{"compound": "YScAl₂O₆", "space_group": "P3̄m1, #164", "system": "with the lattice vectors of YLuAl₂O₆", "method": "PBEsol", "remark": "without LO-TO splitting", "ω_max(Γ) [cm-1]": 792}
{"compound": "CdInGaS4", "space_group": "P222", "method": "PBEsol+D3(BJ)", "remark": "without LO-TO splitting", "ω_max(Γ) [cm-1]": 343}
{"compound": "Ge₂ZrSnO₆", "space_group": "R3m, #160", "method": "PBEsol", "remark": "without LO-TO splitting", "ω_max(Γ) [cm-1]": 774}
{"compound": "HfSiO₄", "space_group": "Cmmm, #65", "system": "under biaxial strain of -3% in the (001) plane", "method": "PET-OMAD-S (machine-learned potential)", "remark": "without LO-TO splitting", "ω_max(Γ) [cm-1]": 915, "measured": "unstrained HfSiO4 (I41/amd): highest zone-centre phonon 1018 cm⁻¹ (Raman spectroscopy)"}
{"compound": "Sr₂TiIrO₆", "space_group": "P4/mmm, #123", "method": "PBEsol", "remark": "without LO-TO splitting", "ω_max(Γ) [cm-1]": 798}
{"compound": "SiSn", "space_group": "Fm3̄m, #225", "system": "under biaxial strain of +1.5% in the (001) plane, other dimensions fixed", "method": "GFN1-xTB (tight binding)", "remark": "without LO-TO splitting", "ω_max(Γ) [cm-1]": 317}
{"compound": "beta-tin Ge", "space_group": "I41/amd", "method": "PBEsol", "remark": "without LO-TO splitting", "ω_max(Γ) [cm-1]": 176, "measured": "Ge (diamond, Fd-3m): highest zone-centre phonon 300.6 cm⁻¹ (Raman)"}
{"compound": "TiSn₃S₈", "space_group": "R3̄m, #166", "system": "with the lattice vectors of ZrSn₃S₈", "method": "PET-OMat-S (machine-learned potential)", "remark": "without LO-TO splitting", "ω_max(Γ) [cm-1]": 312}